Simulation summary

With PET-OMat-S (machine-learned potential), we obtain for Sn₂Cu₃Au₂Pd [Pm] a min. optical phonon freq. at Γ (imag. as negative) of 46.13 cm⁻¹.
With PBEsol, we obtain for ordered LiTa₀.₅Nb₀.₅O₃ [R3] (under uniaxial strain of -1% in the [0001] direction) a hole eff. mass (directional harmonic avg.) of 2.232 m_0, a ΔE vs. the undeformed cell of 0.715 meV/atom and a uniaxial tensile stress (negative in compression) of -2.118 GPa.
With PBE, we obtain for CoPt2Ni [Cmmm] an electronic DOS in a window of about ±0.2 eV centered on the Fermi energy of 1.292 states/eV per atom, a mean carrier speed at the Fermi energy of 2.955 10⁵ m/s, a spin polarization near the Fermi level of -63.66 %, a maximum local spin moment of 1.928 μ_B, a Drude plasma energy ħω_p averaged over directions of 6.362 eV and a ⟨ρλ⟩ (orientational average) of 5.994 10⁻¹⁶ Ω m².
With MACE-MPA-0 (machine-learned potential), we obtain for ordered GeZr₀.₅Ti₀.₅O₃ [Amm2] a min. optical phonon freq. at Γ (imag. as negative) of -216.0 cm⁻¹.
Calculations on HgSr [Pm3̄m] with PBE yield a formation energy of -0.55 eV atom⁻¹.
Calculations on NbScGe₄ [I422] with PBEsol yield a formation energy of -0.24 eV atom⁻¹.
With r²SCAN, we obtain for ordered Sn₁.₅Si₀.₅C [P3m1] (under 3 GPa) an electronic DOS in a window of about ±0.2 eV centered on the Fermi energy of 0.281 states/eV per atom.
With LDA, we obtain for a sheet of NbMoSe2Te2 (+3% biaxial strain in its plane) (remark: doubtful) an electron work function of 5.12 eV.
Calculations on ScInO₃ [R3] with PBE yield a cell volume per atom of 13.4 A^3/atom.
With PBE, we obtain for TaSiCSn [Pmm2] (under uniaxial strain of -1.5% in the [001] direction) a computed bandgap energy of 0.00 eV.
With PBE0@PBE, we obtain for SnPbO₃ [Amm2] a computed bandgap energy of 2.77 eV. Experimentally, SnPbO3 (Fd-3m) has a band gap of 2.8 eV (powder, UV-vis diffuse reflectance).
With GFN1-xTB (tight binding), we obtain for ordered Si₀.₃₇₅Ge₀.₆₂₅ [Pm] ((010)-plane biaxial strain: +2%) a ΔE vs. the undeformed cell of 7.985 meV/atom and a half-trace of the in-plane stress tensor (compression negative) of 2.678 GPa.